Simulation summary

H4MnNBr3 [No. 173] by PBEsol+SOC (remark: not the ground state) -> maximum site-projected spin moment 4.397 μB, maximum absolute site-resolved orbital moment m_orb 0.010 μB
AuBiO2 [No. 194] by RPA@r2SCAN -> formation enthalpy -0.7 eV atom⁻¹
Cd3Zn2S2Te3 [Imm2] by r2SCAN meta-GGA -> average volume per atom 28 Å³/atom
TaTiRu2 [Pmma], +1% biaxial strain in the (010) plane by PET-MAD-S 1.6 (machine-learned potential) -> E_strain 2.919 meV per atom, average in-plane normal stress (+ tensile, − compressive) 2.983 GPa
Ga4SbAs3 [No. 8], +1.5% [001] uniaxial strain by MACE-MPA-0 (machine-learned potential) -> average volume per atom 25 Å³/atom
RuRh2In3 [No. 139], (001)-plane biaxial strain: +1.5% by TM -> density of states N(E) averaged over approximately EF ± 0.4 eV 0.348 states/eV per atom
B1 barium sulfide by r2SCAN meta-GGA -> a 6.425 Å, ρ 4.242 g/cm³, average nearest-neighbor distance ⟨dNN⟩ 3.213 Å [experiment: a = 6.39 Å (rock salt), density = 4.25 g/cm³ (cubic, 298 K)]
HfZr2S5Te [No. 1], (001)-plane biaxial strain: -1% by LC-ωPBE -> calculated Eg (direct) 6.400 eV
In2PAs [No. 166] by GGA-PBEsol -> formation enthalpy -0.1 eV atom⁻¹
HgIn2S4 [I-4] by r2SCAN meta-GGA -> electron effective mass 0.19 m0
Mg2CuAlS4 [No. 121] by r2SCAN-L -> average volume per atom 20 Å³/atom
HfTiZr2Te8 [C2] by optB88-vdW -> average volume per atom 31 Å³/atom
Pt4Cu3Sn [No. 139] by r2SCAN meta-GGA -> density of states N(E) averaged over approximately EF ± 0.2 eV 0.322 states/eV per atom
BiInSb2Te6 [No. 44], sheared by +3.6% between the [001] and [010] axes by GGA-PBEsol -> calculated energy band gap 0.0 eV
Zn2SnSe4 [No. 121] by SevenNet-0 (machine-learned potential) (remark: without LO-TO splitting) -> highest Γ-point phonon frequency 203 cm-1
Li2GeTe3 [No. 1] by GGA-PBEsol -> electron effective mass 0.50 m0
trichromium silicide (Cr3Si) [No. 223] by HSE03 -> density of states N(E) averaged over approximately EF ± 0.2 eV 0.470 states/eV per atom
TiSn [No. 194] by vdW-DF-cx (remark: doubtful) -> mean Fermi speed 2.632 10⁵ m/s
Ti3Co13 [No. 187] by GGA-PBEsol -> ρ 8.574 g/cm³, average nearest-neighbor distance ⟨dNN⟩ 2.423 Å, a 4.992 Å, lattice parameter c 8.165 Å, average nearest-neighbor distance at the 12-coordinate Co site 2.493 Å
Sr2AgSn [No. 11] by HSE06 hybrid DFT -> average volume per atom 34 Å³/atom
IrAlO4 [No. 113] by vdW-DF -> density of states N(E) averaged over approximately EF ± 0.4 eV 0.362 states/eV per atom
ScIn3S6 [R32], R32 order with 50% unlike pairs by HSE12s -> calculated energy band gap 2.2 eV
TaNiGa [No. 189] by r2SCAN meta-GGA -> average volume per atom 14 Å³/atom
Rb2Sc2Bi2Te [No. 139], with the lattice vectors of Rb2Sc2Bi2Se by optPBE-vdW -> density of states N(E) averaged over approximately EF ± 0.2 eV 0.238 states/eV per atom
Cd2SeTe [No. 156], (11-20)-plane biaxial strain: +2% by bond-order (force field) -> E_strain 5.221 meV per atom, average in-plane normal stress (+ tensile, − compressive) 1.374 GPa
Mg4NiRhPt2Sb4 [No. 23] by HSE06 hybrid DFT (remark: doubtful: it includes the strain energy of another functional's geometry) -> formation enthalpy -0.6 eV atom⁻¹
InGaTeS [No. 6], Pm chemical order, 0% hetero-pairs by HSE06+D3 -> relative energy taking the Pm atomic ordering with 100% unlike-species pairs as zero 7.456 meV per atom
B-Ta2O5 [C2/c], -3% uniaxial strain along [100] by GW (G0W0 from r2SCAN) -> calculated Eg (direct) 5.099 eV [experiment: unstrained Ta2O5 (Amm2): band gap = 4.0 eV (powder, diffuse reflectance)]
ZnSnCl6 [No. 149] by MACE-MPA-0 (machine-learned potential) -> formation enthalpy -1.0 eV atom⁻¹
Pt2NiGa [No. 123] by r2SCAN meta-GGA -> speed of sound (longitudinal, polycrystalline) 4.714 km/s, transverse wave speed cT in a polycrystalline solid 2.429 km/s, Debye temperature (elastic) 337.8 K
HMnOI [No. 36] by GGA-PBEsol -> hole conductivity effective mass (directional harmonic mean) 0.525 m0, maximum site-projected spin moment 4.370 μB
Mg2Ge2P3As [Pm], -1% uniaxial strain along [001] by HSE06 hybrid DFT -> E_strain 0.590 meV per atom, tension-positive uniaxial stress -0.788 GPa